First-principles data

We ran LDA on TaAl [P-6m2] and found that its (ρλ)_ab is 7.999 10⁻¹⁶ Ω m² and its ρ × λ parallel to the c axis is 22.45 10⁻¹⁶ Ω m².

When In2Ga3P4As [Imm2] is calculated with LDA, the electron effective mass m* is 0.06 m_0.

When BaHgSb2Sr [Cmc2_1, No. 36] is calculated with HISS, the volume per atom is 35.3 A^3/atom.

We ran PET-OMat-S+D3(BJ) (machine-learned potential) on luzonite-type As4Ga3In and found that its volume per atom is 24.3 A^3/atom.

When BiI6Li2Na [R3, No. 146] is calculated with PET-OMat-S (machine-learned potential), the volume per atom is 36.8 A^3/atom.

We ran TPSS on Mg4OSb2 [I4/mmm, No. 139] and found that its volume per atom is 19.6 A^3/atom.

We ran sX-LDA on L12 Pt3In [Pm-3m] and found that its volume per atom is 15.7 A^3/atom. In experiments on Pt3In (Pm-3m), the volume is 15.86 Å³/atom (diffraction).

We ran vdW-DF2 on OZr2 [P-3m1, No. 164] and found that its volume per atom is 17.1 A^3/atom.

When trigonal BaSi2 [P-3m1, No. 164] (+3.6% shear strain between [0001] and [1-100]) is calculated with HSE06, the wavenumber of the lowest-lying optical phonon at the Brillouin zone centre (negative if imaginary) is 122.3 cm⁻¹.

We ran PBEsol on GaIn3Se4 [Cmcm, No. 63] (on the lattice of In3GaTe4) and found that its theoretical energy gap is 0.46 eV.

We ran PBEsol on Au2In8NiPd [I4/mmm, No. 139] (on the lattice of NiPdAu2Sn8) and found that its average DOS within approximately ±0.4 eV of the Fermi level is 0.401 states/eV per atom.

When MnNi5 [Cmmm, No. 65] (on the lattice of TaNi5) is calculated with HSE06, the average DOS within approximately ±0.2 eV of the Fermi level is 0.306 states/eV per atom, the DOS spin polarization near E_F is -31.55 % and the largest atomic spin magnetic moment is 3.992 Bohr magnetons.

We ran PBEsol on Cs3Cu2P2Rb [Pm, No. 6] (-3.6% biaxial strain in the (100) plane) (remark: without LO-TO splitting) and found that its highest-frequency Γ mode without LO–TO splitting is 350 cm⁻¹.

When Al5As2P3 [Imm2, No. 44] is calculated with r²SCAN+D3(BJ), the hole effective mass m_h* harmonically averaged over directions is 0.371 m_0.

When Cu2Sb [P4/nmm] is calculated with vdW-DF-cx, the average DOS within approximately ±0.2 eV of the Fermi level is 0.289 states/eV per atom.

We ran HSE06 on CGeV2 [R3m, No. 160] (remark: doubtful: it includes the strain energy of another functional's geometry) and found that its formation energy is -0.56 eV/atom.

When BrCl4ITl2Zr [Cm, No. 8] (+4.5% biaxial strain in the (001) plane) is calculated with PET-OMat-S (machine-learned potential), the volume per atom is 36.2 A^3/atom.

When AuCaSi2 [P6_3/mmc, No. 194] is calculated with SOGGA, the volume per atom is 19.5 A^3/atom.

When Ga2S2Te [I4_1md, No. 109] (-0.75% biaxial strain in the (110) plane) is calculated with r2SCAN, the out-of-plane strain normal to (110) is 0.500 %.

We ran HISS+SOC on AlCuLu [P6_3/mmc, No. 194] and found that its theoretical energy gap is 0.00 eV.

We ran rMGGAC on AuRu2Y3 [P4/mmm, No. 123] and found that its theoretical energy gap is 0.00 eV.

We ran PBEsol on CrRu6Ti [P4/mmm, No. 123] and found that its B_0 is 290 GPa.

We ran PBEsol on Bi2SiO5 [Cmc21] (-1.5% biaxial strain in the (100) plane) (remark: without LO-TO splitting) and found that its highest-frequency Γ mode without LO–TO splitting is 1013 cm⁻¹.

When AuWZr2 [Fm-3m, No. 225] is calculated with MS-B86bl, the average DOS within approximately ±0.2 eV of the Fermi level is 0.768 states/eV per atom and the ⟨v_F⟩ is 4.094 10⁵ m/s.